Calculated properties

Co3NiCu2 [P4mm] by r²SCAN-L -> magnetic moment 1.0 μB per atom
TlCoCl3 (thallium cobalt trichloride) [P63/mmc], moments alternating up-down-up-down by GGA-PBEsol -> magnetic moment 0.0 μB per atom
MnFe4Pt3 [Pmm2], on the lattice of MnFe4Ni3 by r²SCAN (remark: doubtful) -> magnetic moment 1.0 μB per atom
Ca2CuF8 [C2/m] by AM05 -> magnetic moment 0.0 μB per atom
L21 Co2FeAl by DFT-LDA -> magnetic moment 1.2 μB per atom; vs measured: saturation moment per atom = 1.175 μB (polycrystal, 10 K, M-H loop)
Na2ScTiSe4 [P2/m] by PBEsol+U+SOC -> magnetic moment 0.1 μB per atom
GdLuO3 [P63/mmc], lattice fixed to that of GdScO3 by r²SCAN -> magnetic moment 1.4 μB per atom
Mn3Co4Pt [P-4m2] by r²SCAN (remark: doubtful) -> magnetic moment 0.8 μB per atom
LaGdNi4Ga2 [P-6m2], pressurized to 12 GPa by r²SCAN -> magnetic moment 0.9 μB per atom
VSnPtSe6 [P3m1] by rev-vdW-DF2 -> magnetic moment 0.1 μB per atom
Fe3B [Pnma], +2% biaxial strain in the (010) plane, other dimensions held by r²SCAN -> magnetic moment 1.8 μB per atom
CuV2O6 [P-1] by rMS-RPBEl -> magnetic moment 0.1 μB per atom
PtPd3Fe4 [I4/mmm], (001)-layered antiferromagnetic order by PBEsol+SOC -> magnetic moment 0.0 μB per atom
V5Te4 [I4/m], pressurized to 3 GPa by HSE (remark: doubtful) -> magnetic moment 1.0 μB per atom
Gd4BiSbN4 [P4/mmm] by BEEF-vdW -> magnetic moment 2.5 μB per atom
Mg5FeNi2O8 [P4/mmm] by HSE (remark: not the ground state) -> magnetic moment 0.5 μB per atom